r2SCAN meta-GGA predicts that Hf5Zr3N2 (C2/m) has a volume of 19 Å³ per atom.

r2SCAN meta-GGA gives the (101) face of L10 FeNi an adsorption energy of O by r2SCAN of -0.742 eV.

r2SCAN+rVV10 gives CaC2-type BaO2 a density-of-states mass of the electrons of 0.65 mₑ, a density-of-states mass of the holes of 6.07 mₑ, an electrons' least distance to the next band, among the states near their edge of 1.70 eV, an electron mass in the lightest direction of 0.43 mₑ, an electron mass in the heaviest direction of 1.54 mₑ and a distance from the electrons' edge to the other spin's of 0.00 eV.

r2SCAN+rVV10 predicts that CaMnI4 (C2/m) has a formation energy of -1.3 eV per atom.

r2SCAN meta-GGA gives the (112) surface of VCr2C (Cmcm) (no spin) a work function of 4.5 eV.

HSE06+D3 predicts that CuCdGaS3 (C2221) has a calculated band gap of 2.0 eV.

G0W0 from r2SCAN predicts that La2W2O9 (P-1) (start: r²SCAN) has a least direct gap by G0W0 from r2SCAN of 4.93 eV and an excess of the least direct gap over the band gap by G0W0 from r2SCAN of 0.00 eV.

r2SCAN meta-GGA gives MnCo3 (Pm-3m) a largest atomic moment of 3.49 μB, a magnetisation of 2.24 T, a size of the spin polarisation at Fermi level of 61 % and a lead of parallel spins over the best other order of 95 meV per magnetic atom. Experimentally, Co0.75Mn0.25 (alloy, Fm-3m) has an ordered moment of 0.6 μB (for Co, average moment) and a saturation moment per atom of 0.5 μB (magnetisation).

r2SCAN+rVV10 predicts that the (010) face of Sc7Ir2S2 (Imm2) has a work function of 3.5 eV.

r2SCAN meta-GGA gives Cu2Ta4O11 (C2/c) a density of 8.18 g/cm³, an energy above competing phases of 34 meV/atom and a cohesive energy of 6.77 eV/atom.

r2SCAN meta-GGA predicts that the (10-11) surface of CaRh3B2 (P6/mmm) has a surface energy of 1.9 J/m².

r2SCAN meta-GGA predicts that a sulfur interstitial defect in MnCo2 (P-3m1) has a binding energy of one added S atom of -1.64 eV, a volume that one added S atom takes up of 18.4 Å³ and a change of the cell's net moment with one S atom added of 0.05 μB.

r2SCAN meta-GGA predicts that TlZrF5 (P21/c) has a density of 6.18 g/cm³, an energy above competing phases of -18 meV/atom and a cohesive energy of 5.21 eV/atom. When it is measured, the density is 6.12 g/cm³ (single crystal).

r2SCAN meta-GGA gives Y5AuSe4 (I4/m) a density of 6.48 g/cm³, an energy above competing phases of 4 meV/atom, a cohesive energy of 5.25 eV/atom and a states at Fermi level of 0.27 per eV per atom.

HSE06 hybrid DFT gives half-Heusler YAuSn (F-43m) a calculated least direct gap of 1.45 eV and a calculated band gap with spin-orbit coupling of 0.00 eV.

r2SCAN meta-GGA gives the (211) face of ScZr3N (Pm-3m) a surface energy of 1.8 J/m².

rev-vdW-DF2 gives YZnC (Cmcm) a volume of 16 Å³ per atom.

r2SCAN+rVV10 predicts that the (130) face of AgZnInSe3 (C2221) has an ionization potential of 5.8 eV.

r2SCAN+rVV10 gives HoZrSb (I4/mmm) a shear modulus of 45 GPa and a Young's modulus of 115 GPa.

r2SCAN meta-GGA gives the (001) surface of Sc4TeS2 (Cmcm) a work function of 3.4 eV.

r2SCAN meta-GGA gives the (001) face of Mn5SiB2 (I4/mcm) a work function of 4.6 eV.

RPBE predicts that the (310) face of Pd5Ge2 (C2/c) has a work function of 4.7 eV.

HSE06 hybrid DFT gives CuMg2InS4 (Pmn21) a calculated band gap of 2.5 eV.

r2SCAN, from the Fermi surface predicts that Zr5Co4Ni (P4/mmm) has a mean plasma frequency of 3.93 eV.